Pb<sub>4</sub>CdSnTe<sub>6</sub> (P-3m1) by PBE => lowest q = 0 optical phonon frequency ν<sub>opt</sub> (minus sign if imaginary) 22.69 1/cm
BaFe<sub>9</sub>P<sub>5</sub> (P6<sub>3</sub>/mmc) by PBE => total magnetic moment per atom 0.67 μB per atom
GaAs by PBE (remark: without LO-TO splitting) => ω<sub>max</sub>(Γ) 252 1/cm; vs experimental value: highest zone-centre phonon 268.2 cm⁻¹ (far-infrared ellipsometry)
Y<sub>3</sub>Sc<sub>4</sub>N<sub>7</sub> (R3m) by TPSS (remark: doubtful: it includes the strain energy of another functional's geometry) => ΔE<sub>f</sub> -1.89 eV/atom
tetragonal PbTiO<sub>3</sub> (P4mm) by r2SCAN => lowest q = 0 optical phonon frequency ν<sub>opt</sub> (minus sign if imaginary) 98.83 1/cm, average electronic part of the relative permittivity 5.936, directionally averaged long-wavelength refractive index 2.436, double refraction (n<sub>e</sub> − n<sub>o</sub>) -0.064; vs experimental value: electronic permittivity 6.25, refractive index 2.668 (ceramic, at 633 nm)
W<sub>2</sub>PtNi (Pmmm) by PBE => bulk elastic modulus 276 GPa
LaScAl<sub>2</sub>O<sub>6</sub> (P-3m1) by MACE-MPA-0+D3(BJ) (machine-learned potential) => volume per atom 11.8 Å3/atom
Ta<sub>2</sub>ReMoP<sub>4</sub> (Pmm2) by PBEsol => density of states within about 0.2 eV of the Fermi energy 0.492 states/eV per atom
VTaSi<sub>4</sub> (C2/m) by r2SCAN => mean distance between the tantalum site and the 10 closest atoms 2.668 angstrom
TlInS<sub>2</sub>-III (P6<sub>3</sub>/mmc) by PBEsol => Voigt–Reuss–Hill shear modulus 25.16 GPa, aggregate Young's modulus Y (VRH) 65.36 GPa, C<sub>11</sub> 89.24 GPa, C<sub>12</sub> 39.57 GPa, C<sub>13</sub> 36.01 GPa, C<sub>33</sub> 85.48 GPa
h-BN (P6<sub>3</sub>/mmc), uniaxially strained by +2% along [11-20] by LDA => strain energy 9.087 meV/atom, σ<sub>uniaxial</sub> (tensile > 0) 16.49 GPa
chalcopyrite AgGaSe2 (I-42d), -1.6% uniaxial strain along [100] by PET-OMat-S (machine-learned potential) => strain energy 0.644 meV/atom, σ<sub>uniaxial</sub> (tensile > 0) -0.502 GPa
Ni6GeSi2 (P-62m) by PBEsol => volume per atom 11.0 Å3/atom
ZrSiC<sub>2</sub> (P-6m2) by rev-vdW-DF2 => lowest q = 0 optical phonon frequency ν<sub>opt</sub> (minus sign if imaginary) -388.6 1/cm
Pb4SSe3 (P4/mmm) by PBE => calculated minimum direct energy gap 0.382 eV
HfZrGe<sub>4</sub>Si<sub>2</sub>O<sub>16</sub> (C2/m), biaxial ε<sub>∥</sub> = -2.25%, (001) plane by PBEsol => volume per atom 9.6 Å3/atom
Ag<sub>2</sub>Nb<sub>8</sub>O<sub>21</sub> (C2/m) by r2SCAN => electron effective mass m* 1.66 m0
AuCuAl<sub>2</sub> (P-3m1) by PBE => volume per atom 17.1 Å3/atom
Zn2GeSiN4 (Pc), +2.25% biaxial strain in the (001) plane by PBEsol => harmonic average of the effective mass of holes over crystal directions 1.087 m0, half-trace of the in-plane stress tensor (compression negative) 8.384 GPa
Fe<sub>5</sub>Co<sub>3</sub>Mn<sub>2</sub> (P4/mmm) by PBEsol => total magnetic moment per atom 1.95 μB per atom
Pd<sub>4</sub>GeSi<sub>3</sub> (Pm), (001) plane strained biaxially by +3.6%, remaining dimensions unchanged by PBE => density of states within about 0.2 eV of the Fermi energy 0.266 states/eV per atom, strain energy 34.22 meV/atom, half-trace of the in-plane stress tensor (compression negative) 8.971 GPa
BiRuFe<sub>2</sub>O<sub>6</sub> (R3), 5 GPa by PBEsol (remark: not the ground state) => unit-cell edge length a 5.207 angstrom, c-axis length 13.54 angstrom, volumetric mass density 8.113 g/cm³, nearest-neighbor distance averaged over all atoms 1.969 angstrom
B2 RhAl, 5 GPa by PBEsol => density of states within about 0.2 eV of the Fermi energy 0.251 states/eV per atom, ⟨v<sub>F</sub>⟩ 5.937 10⁵ m/s, T<sub>m</sub> 2923 K; vs experimental value: RhAl (Pm-3m) at ambient pressure: melting point 2333 K (phase-diagram study by thermal analysis)
Ga4TeSe3 (P3m1), +0.75% uniaxial strain along [1-100] by PBE+D3(BJ) => electron effective mass m* 0.08 m0
Mo<sub>4</sub>FeCoB<sub>4</sub> (P4/m), biaxial ε<sub>∥</sub> = -1%, (110) plane by revPBE => density of states within about 0.2 eV of the Fermi energy 0.550 states/eV per atom, DOS spin polarization near E<sub>F</sub> -13.72 %, largest on-site spin moment 1.869 μ_B
NiAl<sub>2</sub> (P2<sub>1</sub>/m), +2.25% [100]/[010] shear strain by PBEsol => density of states within about 0.2 eV of the Fermi energy 0.444 states/eV per atom, strain energy 0.417 meV/atom, stress in shear 0.472 GPa
Co<sub>3</sub>Pt<sub>2</sub>Cu<sub>3</sub>Al<sub>8</sub> (Pmm2), biaxial ε<sub>∥</sub> = +2.4%, (001) plane by PBEsol => maximum first-shell Pt–neighbour separation r<sub>max</sub> 3.027 angstrom, out-of-plane strain normal to (001) -3.124 %
FeAs (P6<sub>3</sub>/mmc), at the lattice parameters of FeSb by PBEsol => density of states within about 0.2 eV of the Fermi energy 1.233 states/eV per atom, ⟨v<sub>F</sub>⟩ 2.553 10⁵ m/s, DOS spin polarization near E<sub>F</sub> -47.11 %, largest on-site spin moment 2.127 μ_B; vs experimental value: unstrained FeAs (MnP type): ordered moment 0.5 μB (for Fe, helical magnetic structure)
PdNi (R-3m) by PBEsol => ΔE<sub>f</sub> 0.07 eV/atom
TlI (Fm-3m) by AM05 => electron effective mass m* 0.28 m0
Pd<sub>2</sub>Co<sub>3</sub> (R-3m), (001) plane strained biaxially by +1.6%, remaining dimensions unchanged by PET-OMat-S (machine-learned potential) => strain energy 8.556 meV/atom, half-trace of the in-plane stress tensor (compression negative) 6.391 GPa
Ru<sub>6</sub>MoSi<sub>6</sub> (P6/mmm) by r2SCAN => density of states within about 0.4 eV of the Fermi energy 0.621 states/eV per atom